| Formula | Symmetry | expt. | Method | Remark | Formation energy [eV atom⁻¹] |
|---|---|---|---|---|---|
| ordered Hf₀.₅Zr₂.₅Rh₂Cu | I4mm | - | PET-MAD-S 1.6 (machine-learned potential) | - | -0.6 |
| CaCu₂Zn₂ | I4/mmm | - | DFT-PBEsol | - | -0.1 |
| Sr₂NbO₄ | I4/mmm | - | DFT (r2SCAN) | - | -3.0 |
| MgNb₂O₆ | C2/m | MgNb2O6 (Pbcn): formation enthalpy = -2.966 eV/atom (powder, DSC heat of reaction of MgO with Nb2O5) | RPA@r2SCAN | doubtful: it includes the strain energy of another functional's geometry | -2.8 |